- tetragonal FeBaH8 (I-4m2): r2SCAN atomic volume 9.3 Å3/atom
- rhombohedral AlFeO3 (R3c): r²SCAN+U maximum local magnetic moment 3.92 μB, volume magnetization μ_0M 0.00 T, min(E_non-FM) − E_FM -138 meV per magnetic atom; vs lab value: AlFeO3 (orthorhombic, Pna21): saturation moment per atom 0.08 μB (powder, approximate, spontaneous magnetization per Fe)
- orthorhombic Cr3GeN (Cmcm): r2SCAN E_form -0.33 eV/atom
- tetragonal CrCoRb2O4 (I-4): r2SCAN atomic volume 16.2 Å3/atom
- tetragonal Os2NaSi2 (I4/mmm): r²SCAN+rVV10 net magnetization 0.00 μ_B/atom
- orthorhombic VCrY2O8 (F222): r²SCAN+U E_form -3.01 eV/atom
- trigonal Sn2PtFe (P-3m1): PBE E_form -0.22 eV/atom
- orthorhombic bismuth selenoiodide (Pnma): r²SCAN+D4 atomic volume 33.7 Å3/atom; vs lab value: volume 32.34 Å³/atom (293 K, diffraction)
- AgHgOBr (P21/c): r²SCAN+rVV10 calculated bandgap 0.97 eV
- rhombohedral Ni2Co2RbAs2 (R-3m): r2SCAN shear modulus μ 27 GPa, Young's modulus E 72 GPa
- tetragonal PbPt6PdRu2 (I4/mmm): r2SCAN atomic volume 15.6 Å3/atom
- hexagonal RbNaN2O6 (P-6m2): HSE06 calculated bandgap 4.47 eV
- trigonal BaCo2O6C (P-3): r²SCAN+U net magnetization 0.00 μ_B/atom
- rhombohedral AuBa2P (R-3m): r2SCAN crystal density 5.67 g/cm³, energy relative to competing phases 51 meV atom⁻¹, cohesive energy 3.77 eV/atom
- rhombohedral GeAs2Te4 (R-3m): HSE06 calculated minimum direct band gap 0.59 eV
- quaternary Heusler AlCoFeTa: r2SCAN atomic volume 13.0 Å3/atom
- cubic holmium monoxide (Fm-3m): r2SCAN (remark: 4f levels left out) calculated bandgap 0.00 eV
- tetragonal Cr2CuTeS2Cl (P4_1): r2SCAN maximum local magnetic moment 2.89 μB, volume magnetization μ_0M 0.50 T, min(E_non-FM) − E_FM 18 meV per magnetic atom
- rhombohedral ordered Mg0.5Cd0.5Po (R3m): r²SCAN+rVV10 E_form -0.51 eV/atom
- monoclinic AgCsP2S6 (C2): r²SCAN+rVV10 crystal density 3.25 g/cm³, energy relative to competing phases 4 meV atom⁻¹, cohesive energy 3.49 eV/atom
- tetragonal NiCo2P (I-4): r2SCAN net magnetization 0.69 μ_B/atom
- Pt3VO8 (C2/m): r2SCAN maximum local magnetic moment 0.82 μB, volume magnetization μ_0M 0.00 T, min(E_non-FM) − E_FM -18 meV per magnetic atom
- tetragonal VMn2O6 (P4_2/mnm): r²SCAN+U crystal density 4.99 g/cm³
- hexagonal AlGaSiO4 (P6_3): PBE atomic volume 15.0 Å3/atom